Simulation summary

Compound	Symmetry	System	Method	Remark	Theoretical band gap [eV]	experimental value
F3 La2 Lu2 N3	Pm	-	HSE06@PBE	-	2.33	-
rock-salt gallium nitride	-	-	HSE06+D3(BJ)	-	1.63	GaN (2H, P63mc): band gap 3.44 eV (direct)
Al2 Ga1 In1 N4	Pmm2	-	LDA	-	1.83	-
simple cubic tin	-	starting from the Pm-3m structure	WC	-	0.00	Sn (α, Fd-3m): band gap 0.0 eV (300 K)
Ge1 O4 W1	Pnna	-	WC	-	1.22	-
Fe4 Mg1 Ni1 O8	R3m	under biaxial strain of -0.8% in the (0001) plane	LAK	not the ground state	0.87	Fe4 Mg1 Ni1 O8 (alloy, Fd-3m): band gap 1.85 eV (nanostructure, diffuse reflectance)
As5 La3 Sc2	C2/m	P = 6 GPa	GGA-PBEsol	-	0.00	-
SnMgGe2N4	Cm	+2.4% biaxial strain in the (001) plane	HSE06@PBE	-	1.88	-
Ag1 Ga1 Re2	P4/mmm	P = 8 GPa	BLYP	-	0.00	-
CdZnS2	P3m1	-3% biaxial strain in the (11-20) plane	GGA-PBEsol	-	1.35	-
Ge1 S8 Sb2 Sc2 Sn1	C222	-	HSEsol	doubtful: the step to a band edge, which was taken from another method's bands, may not hold here	0.43	-
Ni1 Ti2	Fm-3m	-	revPBE	-	0.00	-
Mo3 S8 W1	Pmm2	under biaxial strain of +0.8% in the (010) plane	HSE06@PBE	-	1.24	-
magnesium titanate	R-3c	P = 12 GPa	r²SCAN	-	2.91	MgTiO3 (R-3) at ambient pressure: band gap 3.7 eV (298 K)
Br1 Cl1 Cs2 I4 Sn1	I4mm	+3% biaxial strain in (001), no Poisson relaxation	GGA-PBE	-	0.68	-
S6 Sn1 Zr2	-	two-dimensional structure	HSE06@PBE	-	1.63	-
C1 Hf3 N2	Cmcm	-	r2SCAN+rVV10	-	0.00	-
K1 La1 O6 Sn2	P4/mmm	P = 10 GPa	GW (G₀W₀@PBE)	-	3.33	-
Ni1 O4 Pt1	-	two-dimensional structure	r²SCAN	-	0.71	-
Cl5 I1 Na6	Cmmm	under biaxial strain of +0.5% in the (001) plane	HSE06@PBE	-	5.67	-
Ca1 Hf2 O6 Sr1	I-42m	-	HSE06@PBE	-	6.05	-
titanium monosilicide	Cmmm	-	PBE+SOC	-	0.00	TiSi (Pnma): band gap 0 eV (metallic, no gap)
Pt3 Se2 Te4	Cm	-	LDA	-	0.00	-
Bi2 Ge1 Sb2 Se7	P3m1	under biaxial strain of +1% in the (0001) plane	HSE06@PBE	doubtful: the step to a band edge, which was taken from another method's bands, may not hold here	0.28	-
C4 Sn3 Zr1	P-43m	uniaxially strained by +0.5% along [001]	HSE06@PBE	-	2.68	-
NbO2	-	sheet, -1.6% uniaxial strain along a shortest lattice vector	GGA-PBE	-	0.00	-
alumina	R3m	-	HSE06@PBE	-	6.00	Al2O3 (α, R-3c): band gap 8.8 eV (300 K)
tetragonal GeS2	I-42d	-	GW (G₀W₀@PBE)	-	3.49	GeS2 (phase not stated): band gap 3.4 eV
Hf3 O8 Zr1	I-42m	+3% strain along [001], no Poisson relaxation	GGA-PBEsol	-	4.44	-
C1 Ge1 Si2	R3m	-	optB86b-vdW	-	0.00	-
Hf1 O6 Sn1 Sr2	I4/m	-	r²SCAN	-	5.00	-
SnSiS2Se2	C2	+4.5% biaxial strain in the (001) plane	GGA-PBEsol	-	1.61	-